Task: estimate the DFT-PBEsol result for CaC2-II (C2/c).
Answer: a-axis lattice constant 6.517 Å, unit-cell parameter b 4.076 Å, unit cell dimension c 7.293 Å, density ρ 2.286 g cm⁻³, mean NN distance 1.686 Å and angle β between the conventional lattice vectors a and c 106.0 deg
In the lab, CaC2 (C2/c) shows a = 6.6, b = 4.19, c = 7.31 Å (83 K, on the paper's own axes) and a density of 2.17 g/cm³ (II, X-ray density).

Q: What does r2SCAN+D3(BJ) give for Se-site Cl in ordered Sb₂Se₀.₅Te₂.₅ (P2/m) (substituted fraction x = 1/4)?
A: The a-axis lattice constant is 7.334 Å, the unit-cell parameter b is 4.270 Å, the unit cell dimension c is 10.54 Å, the mean dopant–neighbour distance over the 6 closest atoms is 3.163 Å and the ΔV_atom/V_atom is 0.396 %.